Calculated properties

According to r²SCAN, Y4Zr3O12 [P-1] has a volume of 13.3 Å³/atom.
According to r2SCAN+U, hexagonal CsNiF3 [P63/mmc] has a volume of 17.6 Å³/atom. As measured, it has a volume of 17.60 Å³/atom (diffraction).
At the r²SCAN level, Zr5Rh [Cmcm] shows a volume of 21.8 Å³/atom.
According to HSE06, wolframite-type MnWO4 has a volume of 11.6 Å³/atom. Experiment gives MnWO4 (P2/c) a volume of 11.53 Å³/atom (diffraction).